First-principles data

| Compound | Space group | Case | Functional | Remark | Result | experiment |
|---|---|---|---|---|---|---|
| alpha-sodium aluminate | No. 166 | - | LAK | - | volume 9 Å³ per atom | - |
| wurtzite indium phosphide | No. 186 | - | hybrid DFT (HSE06) | - | calculated band gap 1.4 eV | InP (P63mc): band gap = 1.42 eV (nanostructure, 300 K, photoluminescence) |
| MgCdIn4O8 | F-43m | - | SCAN | - | calculated smallest direct gap 2.010 eV | - |
| monoclinic ZnCdInPN₄ | No. 7 | - | r2SCAN+D4 | doubtful | mean electronic relative permittivity 5.712; long-wavelength refractive index (mean over directions) 2.390 | - |
| MgCN2 | P63/mmc | at 1.5 GPa | DFT (r2SCAN) | - | lattice constant a 3.232 Å; lattice constant c 9.407 Å; density 2.510 g/cm³; mean distance to the nearest neighbour 1.463 Å; shortest distance from N to its first shell of neighbours 1.224 Å; longest distance from N to its first shell of neighbours 1.224 Å | - |
| tetragonal CdSc₂ZrO | No. 123 | - | HISS | - | volume 17 Å³ per atom | - |
| orthorhombic Ba₂Au₃Si | No. 25 | - | DFT-PBEsol | - | volume 27 Å³ per atom | - |
| Mg2BeHgZn2Te6 | C2 | +4.5% shear strain between [100] and [010] | hybrid DFT (HSE06) | - | calculated band gap 1.9 eV | - |
| cubic TaCoCu₄ | No. 216 | - | DFT-PBEsol | - | volume 12 Å³ per atom | - |
| Ga2In2AlN5 | R-3m | on the lattice of Sc2In2AlN5 | DD-PBE0 | - | calculated band gap 1.5 eV | - |
| rhombohedral Pb₂SnNbO₆ | No. 160 | - | hybrid DFT (HSE06) | without LO-TO splitting | top optical phonon 652 cm⁻¹ | - |
| trigonal Ni₉InSb₂ | No. 164 | - | DFT-PBEsol | - | longitudinal speed of sound in a polycrystal 5.570 km/s; transverse speed of sound in a polycrystal 2.964 km/s; elastic Debye temperature 425.8 K | - |